DFT-HSE06 gives a (100) slab of Ga1 Nb1 O6 Sr2 [I4/m] (film thickness 11.1 Å) a theoretical smallest direct gap of 4.377 eV. In the lab, bulk Ga1 Nb1 O6 Sr2 (I4/m) shows a band gap of 3.8 eV (powder, diffuse reflectance).

optPBE-vdW gives neutral La on the Cu site (La_Cu) in Cu2 Ga2 La1 Mg1 [C2/m] (supercell size: 24 atoms) a mean density of states in a window of roughly ±0.4 eV centred on E_F of 0.503 states/eV per atom.

DFT-HSE06 predicts that substitutional P on the Te site (P_Te) (site 1 of 4) in Cd5 Hg3 Se4 Te4 [Pm] (1 out of 8) has a theoretical widest band gap in the vicinity of the Fermi level of 0.474 eV and a theoretical energy separation between the highest filled and lowest empty states of 0.000 eV.

HSE03 gives a (100) slab of Ge2 Hf2 Nb1 Ta1 [Immm] (film thickness 7.6 Å) a workfunction of 4.10 eV.

DFT-r2SCAN gives La6GaSn2 [P-62m] a formation enthalpy of -0.65 eV atom⁻¹.

r2SCAN+rVV10 predicts that a (11-20) slab of Co4 Cu2 Ni1 [R3m] (film thickness 6.1 Å) has a workfunction of 4.51 eV.

PET-OMat-S (machine-learned potential) predicts that SrYAgSSe2 [Cmcm] has a formation enthalpy of -1.56 eV atom⁻¹.

DFT-HSE06 gives a neutral vacant Am site (Va_Am) in Am1 Cl3 [P6_3/m] (supercell size: 24 atoms) a net spin magnetization integrated over the cell of 27 Bohr magnetons and a largest local magnetic moment (spin contribution) of 5.588 Bohr magnetons.